DFT results

Calculations on CdSiO<sub>3</sub> (cadmium metasilicate) (R-3, #148) with r2SCAN yield a total magnetic moment per atom of 0.00 Bohr magnetons per atom.
Calculations on the (10-13) facet of RhB (rhodium monoboride) (P6<sub>3</sub>/mmc, #194) with r2SCAN yield a specific surface energy of 2.25 J m-2.
Calculations on Al2O3: α-Al2O3 with 1 Ga and 1 O added, and 1 Al removed, structure a3e594 with PBEsol yield an energy relative to the starting structure of -0.07 eV.
With r2SCAN, we obtain for ScVGe (I4/mmm, #139) an atomic volume of 17.0 Å3/atom.
With r2SCAN, we obtain for BaPt<sub>2</sub>Al<sub>2</sub> (I4/mmm, #139) a ρ<sub>calc</sub> of 8.90 g/cm³, a cohesive energy of 5.11 eV/atom and a density of states at the Fermi level of 0.41 per eV per atom.
Calculations on a Bi<sub>2</sub>NF<sub>3</sub>(2 0 -1) slab (C2, #5) with r²SCAN+rVV10 (remark: perhaps lowered by a distortion) yield a specific surface energy of 0.37 J m-2.
With r2SCAN, we obtain for a Li<sub>2</sub>Ta<sub>3</sub>WO<sub>12</sub>(1 0 0) slab (Cmm2, #35) a specific surface energy of 0.61 J m-2.
With effective-mass theory with HSE06 parameters and dopant level, in ionisation statistics, we obtain for Si doped with 3×10¹⁴ cm⁻³ B under +0.6% strain a carrier freeze-out point of 58.2 K.
With PBEsol, we obtain for SiC: 4H-SiC with 4 C added and 1 Si removed, in charge state −2, structure 8c2240 an energy relative to the starting structure of -8.30 eV.
With HSE (33% exact exchange) defect energies in mass action, we obtain for CdTe, doped with 10^16.8 cm⁻³ P, grown at 410 °C with anion share 0.42 (remark: in holes, at the solubility limit) a base-10 logarithm of the doping limit per cm³ of 15.92.
Calculations on Li<sub>5</sub>O<sub>2</sub>Cl (Imm2, #44) (ion: Li, by: vacancy) with the learned potential PET-MAD (on structures that it relaxed and DFT didn't) yield an E<sub>m</sub> for Li vacancy migration (ML potential) of 0.09 eV and a MLIP migration energy for three-dimensional vacancy-mediated Li diffusion of 0.52 eV.
Calculations on Pb<sub>2</sub>CdO<sub>2</sub>Cl<sub>2</sub> (C2/m, #12) with HSE06 yield a calculated VBM–CBM gap of 3.35 eV.
With PBE, we obtain for TaW (B2) at W richness 0 an average surface energy γ<sub>avg</sub> of 2.49 J m-2, a spread in work function of 444 meV and an averaged surface stress of 1.59 N/m.
With r2SCAN, we obtain for TaCo<sub>2</sub>Ni (R-3m, #166) (remark: the magnetic order is undecided) a largest atomic magnetic moment of 0.70 μ_B, a saturation magnetic polarisation J<sub>s</sub> of 0.24 T, a magnitude of the spin polarization at the Fermi level of 68 % and an energetic preference for ferromagnetism over the lowest-lying alternative ordering of 1 meV per magnetic atom.
With DD-r²SCANH, we obtain for K3VO4 (Pnma) a minimum direct energy gap less the fundamental gap with the dielectric-dependent hybrid DD-r²SCANH of 0.00 eV.
Calculations on BaSi (barium monosilicide) (I4<sub>1</sub>/amd, #141) with PBE yield a formation energy from the elements of -0.37 eV/atom. In experiments on BaSi (Cmcm), the formation enthalpy is -100 kJ/mol (give or take 0.03, by Knudsen effusion).